Calculated properties

Q: What does DFT-r2SCAN give for Sn2Pb3Sr3O2 (space group R-3m) (2/2 SL)?
A: The volume is 26.5 Å³ per atom.

Q: What does MACE-MPA-0 (machine-learned potential) give for AlPd (space group Pnma)?
A: The volume is 14.6 Å³ per atom.

Q: What does PET-OMat-S (machine-learned potential) give for Ti2AlInN (space group P2/m) (1 + 1 superlattice)?
A: The volume is 15.6 Å³ per atom.

Q: What does DFT-PBEsol give for Co2Fe4SiGe (space group Pmn21) (2/2 SL)?
A: The volume is 10.9 Å³ per atom.

Task: estimate the DFT-PBEsol result for Ag2AlGaO4 (space group R-3m) (2 + 2 superlattice).
Answer: volume 11.4 Å³ per atom

Q: What does DFT-r2SCAN give for tetragonal scheelite VBiO4?
A: The volume is 12.7 Å³ per atom.
In experiments on VBiO4 (Pbcn), the volume is 13.51 Å³/atom (diffraction).

Task: estimate the DFT-r2SCAN result for GaPd2Sr2 (space group Fdd2).
Answer: volume 24.3 Å³ per atom

Task: estimate the DFT-HSE06 result for Cd2Ag2RbCsSe4 (space group P-4m2) (1/1 SL).
Answer: volume 29.0 Å³ per atom

Task: estimate the PET-MAD-S 1.6 (machine-learned potential) result for BeMgCa2Sb2H2 (space group P3m1) (1/1 SL).
Answer: volume 19.8 Å³ per atom

Task: estimate the MACE-MPA-0 (machine-learned potential) result for Mo2B3 (space group Cmcm).
Answer: volume 9.4 Å³ per atom

Q: What does MACE-MPA-0 (machine-learned potential) give for Sr2Sb2O4BrCl (space group Pm) (1/1 SL)?
A: The volume is 22.3 Å³ per atom.

Q: What does EAM (force field) give for Pt2Ni2Ti (space group P2/c) (2/2 SL)?
A: The volume is 13.6 Å³ per atom.

Q: What does SevenNet-l3i5 (machine-learned potential) give for Co4Ni4N (space group I4/mmm) (1 + 1 superlattice)?
A: The volume is 10.4 Å³ per atom.

Task: estimate the DFT-r2SCAN result for RuFe2Cr (space group I-4m2) (remark: doubtful).
Answer: volume 12.9 Å³ per atom

Q: What does PET-OMAD-S (machine-learned potential) give for InZrHfMg (space group Pmmm) (2/2 SL)?
A: The volume is 20.9 Å³ per atom.

Q: What does EAM (force field) give for Al2Pt2Co (space group Imm2)?
A: The volume is 14.5 Å³ per atom.